La2O3Y [P-3m1, #164] / r²SCAN+rVV10, at 300 K with vibrations / r2SCAN volume at room temperature including vibrational effects: 15.97 Å3/atom
ZrTi2Ga4 [I4/mmm] / r²SCAN, at 300 K with vibrations / r2SCAN volume at room temperature including vibrational effects: 16.72 Å3/atom
B2Ni8YZr [P6/mmm, #191] / r²SCAN, at 300 K with vibrations / r2SCAN volume at room temperature including vibrational effects: 11.95 Å3/atom
CNb3 [Pmmn, #59] / r²SCAN, at 300 K with vibrations / r2SCAN volume at room temperature including vibrational effects: 15.39 Å3/atom
La6O12U [R-3, #148] / r²SCAN, at 300 K with vibrations / r2SCAN volume at room temperature including vibrational effects: 16.85 Å3/atom [measured: volume 16.62 Å³/atom (diffraction)]
ordered Hf0.5Ti0.5N [R-3m, #166] / r²SCAN+rVV10, at 300 K with vibrations / r2SCAN volume at room temperature including vibrational effects: 10.64 Å3/atom
Sb4Ta5 [I4/m, #87] / r²SCAN, at 300 K with vibrations / r2SCAN volume at room temperature including vibrational effects: 21.25 Å3/atom [measured: volume 20.62 Å³/atom (293 K, diffraction)]
A-site-ordered perovskite Cu3O12Sn4Sr / r²SCAN, at 300 K with vibrations / r2SCAN volume at room temperature including vibrational effects: 11.50 Å3/atom